{"compound": "rosiaite (PbSb2O6)", "experiment": "refractive index = 1.92 (at 589 nm, along c, immersion in Cargille liquids)", "method": "PBEsol", "lowest zone-centre optic mode frequency (negative when imaginary) [1/cm]": 75.97, "average electronic part of the relative permittivity": 4.514, "static refractive index n(0) averaged over directions": 2.125, "birefringence n∥ − n⊥ relative to the optic axis": -0.043}
{"compound": "hafnium telluride (Hf2Te)", "space_group": "#63", "method": "HSE03", "computed Eg [eV]": 0.0}
{"compound": "cubic PbHfO3", "space_group": "#221", "experiment": "PbHfO3 (perovskite, Pbam): band gap = 3.4 eV (optical measurement)", "method": "HLE16", "computed minimum vertical band gap [eV]": 3.724}
{"compound": "AuSbO2", "space_group": "#166", "method": "r²SCAN", "volume [A^3/atom]": 16}
{"compound": "Hf3S5Te", "space_group": "#157", "method": "vdW-DF-cx", "electron effective mass [m_0]": 0.51}
{"compound": "Cu3Au-type PtNi3", "system": "under +2.4% shear between [110] and [001]", "method": "WC", "average DOS within approximately ±0.2 eV of the Fermi level [states/eV per atom]": 1.657, "average vF [10⁵ m/s]": 2.490, "near-EF spin polarization [%]": -59.61, "highest spin moment of any atom [μB]": 0.669, "strain-induced change in total energy [meV atom⁻¹]": 2.977, "τ_shear [GPa]": 3.353}
{"compound": "In6PSb5", "space_group": "#47", "method": "SCAN+rVV10", "average DOS within approximately ±0.4 eV of the Fermi level [states/eV per atom]": 0.496}
{"compound": "W-Re-Al compound WRe4Al", "space_group": "#216", "method": "MACE-MPA-0 (machine-learned potential)", "volume [A^3/atom]": 16}
{"compound": "PbGeSi4N8", "space_group": "#82", "system": "under +1.5% shear between [100] and [001]", "method": "r2SCANh", "computed Eg [eV]": 3.1}
{"compound": "MgHfZn", "space_group": "P4/nmm", "method": "PET-OMat-S (machine-learned potential)", "single-crystal elastic constant C44 [GPa]": 60.68, "ν_VRH": 0.263, "polycrystalline longitudinal sound velocity [km s⁻¹]": 3.905, "isotropic aggregate VS [km s⁻¹]": 2.215, "Debye temperature ΘD from the average sound velocity [K]": 272.8}
{"compound": "Zr-Ir-Co compound Zr4Ir2Co", "space_group": "#166", "system": "pressure: 8 GPa", "method": "PBEsol", "volume [A^3/atom]": 18}
{"compound": "Ca3Au2AgIn3", "space_group": "P-62m", "method": "PBEsol", "remark": "doubtful", "average DOS within approximately ±0.2 eV of the Fermi level [states/eV per atom]": 0.537}